Simulation summary

Crystal; Space group; Method; Result; experiment
Zr-Sn compound Zr5Sn3; No. 193; MACE-MPA-0 (machine-learned potential); formation enthalpy -0.57 eV/atom; formation enthalpy = -569.6 kJ/mol, or -0.7379 eV/atom (direct synthesis calorimetry)
niobium tungsten oxide (NbWO5); No. 107; PET-OMat-S (machine-learned potential); min. optical phonon freq. at Γ (imag. as negative) -300.3 cm-1; -
Ni-Ru-Co compound NiRu2Co; No. 187; MACE-MPA-0 (machine-learned potential); min. optical phonon freq. at Γ (imag. as negative) 106.6 cm-1; -
magnesium zinc oxide (Mg3ZnO4); No. 156; r2SCAN; harmonic mean of the directional hole effective masses 1.084 m0; -